GaAuSTe [P3m1], lattice fixed to that of InGaSTe; r2SCAN+D3(BJ); D(E) averaged from about 0.2 eV below to about 0.2 eV above E$_F$: 0.362 states/eV per atom
PbCd$_2$Se$_2$Te [P3m1], lattice fixed to that of Cd$_2$HgSe$_2$Te; HSE06+BSE; median optical excitation energy: 3.859 eV
rock-salt indium(III) nitride [Fm$\bar{3}$m]; HSE; mean atomic volume: 12.5 Å^3/atom [experimental value: InN (P63mc): volume 15.39 Å³/atom (diffraction)]
Co$_5$Pd$_4$Fe$_4$ [I4/m]; PBEsol+DMFT; largest local d moment surviving at long times in the paramagnet: 2.509 Bohr magnetons; largest instantaneous d-shell magnetic moment: 2.754 Bohr magnetons
Pt$_7$Co$_6$Fe [C2/m], biaxial ε$_∥$ = +2%, (001) plane; GGA-PBEsol; D(E) averaged from about 0.4 eV below to about 0.4 eV above E$_F$: 1.130 states/eV per atom; near-E$_F$ spin polarization: -55.46 %; largest atomic spin magnetic moment: 2.955 Bohr magnetons; E(ε) − E(0): 11.74 meV/atom; average in-plane stress (tensile positive): 7.064 GPa
YTaN2O [Pmc21], at 10 GPa; HSE; calculated min. direct gap: 3.193 eV [experimental value: YTaN2O (alloy, Pnma) at ambient pressure: band gap 2.1 eV (diffuse reflectance)]
RbCd$_4$P$_2$Bi [R$\bar{3}$m]; PET-OMat-S (machine-learned potential); ΔE$_f$: -0.14 eV/atom
CaIrO3-type magnesium metagermanate; HSE06+BSE; 589 nm refractive index with excitonic contributions included: 2.009 [experimental value: MgGeO3 (phase not stated): refractive index 1.755 (at 589 nm, middle principal value)]
Sn$_7$C$_7$Si$_2$ [P3m1]; SevenNet-l3i5 (machine-learned potential) (remark: doubtful: it relaxed to a cell whose proportions differ from the given one's by over 8%); wavenumber of the lowest-lying optical phonon at the Brillouin zone centre (negative if imaginary): -572.3 1/cm
MgEu$_4$Sr [P4/mmm]; GGA-PBEsol; wavenumber of the lowest-lying optical phonon at the Brillouin zone centre (negative if imaginary): 39.31 1/cm
CrHfF6 [I4/mmm], at 9 GPa; HSE; largest atomic spin magnetic moment: 3.049 Bohr magnetons
Rh$_8$Nb [I4/mmm]; PET-OMat-S (machine-learned potential); Hill-averaged shear modulus G$_H$: 128.1 GPa; Young's modulus E in the Hill approximation: 325.5 GPa; C$_{11}$: 437.0 GPa; C$_{12}$: 94.61 GPa; C$_{13}$: 178.3 GPa; C$_{33}$: 348.1 GPa
strontium hafnium selenide [I4/mcm]; r²SCAN; calculated E$_{gap}$: 1.12 eV
MnCo2Al [Fm-3m], -0.75% biaxial strain in the (001) plane; r²SCAN; magnetization M: 1.11 μB/atom [experimental value: unstrained MnCo2Al (Fm-3m): saturation moment per atom 0.99 μB (polycrystal, 5 K, SQUID magnetometry)]
Cr$_3$B$_4$ [Immm], under uniaxial strain of -0.8% in the [001] direction; r²SCAN; lattice parameter a: 2.907 Å; lattice parameter b: 2.932 Å; unit-cell parameter c: 12.88 Å; ρ: 6.029 g cm⁻³; avg. NN distance r$_{NN}$: 1.913 Å; minimum distance from Cr to its nearest neighbors: 2.117 Å [experimental value: Cr3B4 (Immm): a = 2.952, b = 2.986, c = 13.02 Å (diffraction, on the paper's own axes); unstrained Cr3B4 (Immm): density 5.76 g/cm³ (theoretical density)]
ordered GaTa$_{0.25}$Nb$_{0.75}$O$_4$ [C2], under uniaxial strain of -3.6% in the [001] direction; GGA-PBEsol; E(ε) − E(0): 11.72 meV/atom; uniaxial stress (tension positive): -9.553 GPa
As$_2$Sb$_2$Te$_3$ [R$\bar{3}$m]; rVV10; mean atomic volume: 30.4 Å^3/atom
H$_3$CdSBr$_3$ [P1]; B1WC; calculated E$_{gap}$: 3.48 eV
Ge2N2O [Cmc21], +1.12% shear strain between [100] and [010]; r²SCAN; average electron effective mass: 0.32 m_0
Cr$_3$MoB$_4$ [Pm]; PET-OMat-S (machine-learned potential); wavenumber of the lowest-lying optical phonon at the Brillouin zone centre (negative if imaginary): 208.5 1/cm
Cd$_2$RuZr$_6$ [P$\bar{6}$2m]; HSE; calculated E$_{gap}$: 0.00 eV
C$_6$H$_{12}$N$_2$S$_4$ [P$\bar{1}$]; r2SCAN+rVV10; calculated E$_{gap}$: 0.69 eV
Pt$_3$Mn [P4/mmm], biaxial ε$_∥$ = +2.4%, (001) plane; SevenNet-0 (machine-learned potential); E(ε) − E(0): 11.31 meV/atom; average in-plane stress (tensile positive): 4.867 GPa
IrRuNiSi3 [Pm]; MACE-MPA-0 (machine-learned potential); B$_0$: 169 GPa
Co2IrAl4 [R-3m]; optPBE-vdW; mean atomic volume: 13.8 Å^3/atom
beta-acetonitrile (methyl cyanide), 3 GPa; PBEsol+D3; average electron effective mass: 1.08 m_0
Co$_4$MoTa [P$\bar{3}$m1]; r²SCAN; mean atomic volume: 12.6 Å^3/atom
CdAu$_6$As [Pmm2]; PBEsol+D3(BJ) (remark: doubtful: it includes the strain energy of another functional's geometry); ΔE$_f$: -0.02 eV/atom
Al$_5$Ag$_4$Ni [P3m1], biaxial ε$_∥$ = -2%, (0001) plane; r²SCAN; ε$_⊥$ (normal to the (0001) plane): 1.954 %
RhMnHf$_2$ [P4/mmm]; PET-OMat-S (machine-learned potential); wavenumber of the lowest-lying optical phonon at the Brillouin zone centre (negative if imaginary): 82.57 1/cm
β-lead(IV) oxide [P4$_2$/mnm], biaxial ε$_∥$ = -0.5%, (110) plane; SCAN+rVV10; mean atomic volume: 13.9 Å^3/atom [experimental value: unstrained PbO2 (P42/mnm): volume 13.88 Å³/atom (diffraction)]
Al$_5$Ni$_4$Ti [P4/mmm], biaxial ε$_∥$ = -1%, (001) plane; TPSS; mean atomic volume: 12.5 Å^3/atom